First-principles data

| Formula | Symmetry | System | Method | Formation enthalpy [eV atom⁻¹] | experiment |
|---|---|---|---|---|---|
| monoclinic Tl₂CuF₄ | No. 12 | - | DFT (r2SCAN) | -1.90 | - |
| orthorhombic Cu₂Ni(CN)₃ | No. 36 | - | DFT (r2SCAN) | 0.43 | - |
| tetragonal SrCaBi | No. 139 | - | DFT (r2SCAN) | -0.85 | - |
| Sr4Mn4O11 | Cm | - | r²SCAN+U | -2.52 | - |
| cubic YGa₂ | No. 227 | - | DFT (r2SCAN) | -0.63 | YGa2 (P6/mmm): formation enthalpy -204 kJ/mol (give or take 0.024, by direct synthesis calorimetry) |
| Hf6Os8Be15 | Fm-3m | - | DFT (r2SCAN) | -0.29 | - |
| monoclinic SiPN₃ | No. 9 | - | DFT (LDA) | -0.99 | - |
| PbFCl-type dysprosium oxychloride | - | - | DFT (PBE) | -3.09 | formation enthalpy -986.2 kJ/mol (powder, average of published experimental values) |
| trigonal Co₂TiTa₂Te₄ | No. 164 | - | r²SCAN+rVV10 | -0.45 | - |
| tetragonal LuOF (lutetium oxyfluoride) | No. 129 | - | hybrid DFT (HSE06) | -3.87 | - |
| orthorhombic YMnRh | No. 74 | - | DFT (r2SCAN) | -0.58 | - |
| hexagonal Sr₂FeRhO₆ | No. 187 | - | DFT (r2SCAN) | -2.02 | - |
| monoclinic Gd₅Ru₂O₁₂ | No. 12 | - | DFT (r2SCAN) | -2.93 | - |
| Rh2Pt3In6 | P4/mmm | - | DFT (PBE) | -0.40 | - |
| Cu2Be4S3 | P-4m2 | - | DFT (PBE) | -0.48 | - |
| rhombohedral MgPtF₆ | No. 148 | - | DFT (r2SCAN) | -2.42 | - |
| monoclinic LuMgBC₂ | No. 12 | - | DFT (r2SCAN) | -0.33 | - |
| monoclinic NbOBrF₂ | No. 7 | - | r²SCAN+rVV10 | -2.69 | - |
| KNa4 | I4/mmm | - | DFT (PBE) | 0.05 | - |
| La4Fe3O12 | P2/m | - | r²SCAN+U | -2.71 | - |
| tetragonal Rb₂AgSe₂ | No. 139 | - | r²SCAN+rVV10 | -0.86 | - |
| TiAuIn | F-43m | - | DFT (r2SCAN) | -0.38 | - |
| rhombohedral Gd₂Pt₂Cu₃Zn₅ | No. 160 | - | r²SCAN+rVV10 | -0.51 | - |
| orthorhombic AgH₄BO₄ | No. 32 | - | r²SCAN+rVV10 | -1.31 | - |
| orthorhombic ScNiAl₂ | No. 63 | - | DFT (r2SCAN) | -0.69 | - |
| BaMn3O4 | P21/m | - | r²SCAN+U | -2.16 | - |
| monoclinic LiSrAgTe₂ | No. 10 | - | r²SCAN+rVV10 | -1.19 | - |
| orthorhombic ZnMnWBr₇ | No. 20 | - | r²SCAN+U+rVV10 | -0.89 | - |
| hexagonal HfMoP | No. 189 | - | DFT (r2SCAN) | -1.03 | - |
| cubic NiGa₂ | No. 225 | spin polarization neglected | DFT (r2SCAN) | -0.32 | - |
| AuTaN2 | R-3m | - | r²SCAN+rVV10 | -0.64 | - |
| monoclinic Li₄CrO₂F₃ | No. 11 | - | r²SCAN+rVV10 | -2.87 | - |